crystal; symmetry; system; measured; theory; remark; electronic part of the relative permittivity (εel)
monoclinic MgWO₄; -; geometry optimized at the r²SCAN+rVV10 level; -; r²SCAN; -; 4.12
NiO; Fm-3m; on the r2SCAN+U structure; electronic permittivity = 5.7 (experimental column of Table I); r2SCAN+U with independent particles and G0W0's gap; -; 5.26
LiMgPO4; Pnma; -; -; DFT-LDA; -; 2.75
Ag2MoO4; Fd-3m; -; -; HSE06+D3; D3 may have made this false; 4.25
zinc-blende BP; F-43m; -; electronic permittivity = 7.8 (300 K); GGA-PBEsol; -; 9.30
spinel ZnGa₂O₄; -; -; electronic permittivity = 3.78 (single crystal, infrared ellipsometry); PBE0; -; 3.64
geikielite (MgTiO₃); -; -; -; PBE+D3; -; 4.72
diamond-cubic Ge; Fd-3m; -; electronic permittivity = 15.9; HSE; -; 15.8
BaEr₂ZnO₅; No. 62; -; -; PBE+D3; -; 4.53
cubic perovskite BaZrO₃; -; -; electronic permittivity = 4; RPBE; -; 4.85
rock-salt AgBr; Fm-3m; -; electronic permittivity = 4.68 (low temperature); GGA-PBE; -; 5.92
Sr₂YTaO₆; No. 14; -; -; PBE0; -; 3.82
CoGa2O4; Imma; on the r2SCAN+D3 structure; -; HSE; on the structure from r²SCAN+D3; 3.89
CoTiO₃; No. 148; -; electronic permittivity = 4.08 (ilmenite, single crystal, along c, 300 K, far-infrared reflectivity fit); revPBE; -; 12.3
CdCl2-type CoCl₂; No. 166; geometry optimized at the r²SCAN+rVV10 level; -; HSE; on the structure from r²SCAN+rVV10; 3.44
BiCu3O2(SeO3)2Cl; Pmmn; -; -; BLYP; -; 6.52
rutile MgF₂; -; -; electronic permittivity = 1.9 (rutile); B3LYP; -; 1.91
rhombohedral B₄C; -; -; -; revPBE+D3; -; 8.33
K2CrO4; Pnma; -; -; revPBE+D3; -; 2.70
BaNd2CuO5; P4/mbm; -; -; revPBE+D3; -; 5.51
ZnTa2O6; P42/mnm; -; -; r²SCAN; -; 5.07
GaAs; -; -; electronic permittivity = 11.1 (zincblende, 298 K, semi-insulating, IR reflectance); GGA-PBEsol; -; 14.3
columbite CoNb₂O₆; -; -; -; HSEsol; -; 5.02
cristobalite-type BPO₄; -; -; electronic permittivity = 2.7 (tetragonal I-4, single crystal, in the basal plane, 300 K, FTIR reflectivity); PBE+D3; -; 2.65
Ba₃ZnSb₂O₉; No. 194; -; -; r2SCANh; -; 3.77
Ba₉SrTi₁₀O₃₀; No. 75; -; -; HSE06+D3; -; 5.14
scheelite-type LiGdF₄; -; -; -; HSEsol; -; 2.26
CsCl-type TlBr; Pm-3m; -; electronic permittivity = 5.34 (cubic); RPBE; -; 4.93
orthorhombic SnS; No. 62; -; electronic permittivity = 14 (single crystal, along c, 300 K, oscillator fit to polarised far-infrared reflectivity); GGA-PBEsol; -; 18.3
chalcopyrite ZnSiAs2; I-42d; on the r2SCAN structure; electronic permittivity = 10.308 (in the basal plane); r2SCAN with independent particles and r2SCAN's gap; -; 11.2
monoclinic Al₂Mo₃O₁₂; -; at the r2SCAN+D4 geometry; -; r²SCAN; -; 3.10
Ca₃Al₂Si₃O₁₂ garnet; -; -; -; HSEsol; -; 3.00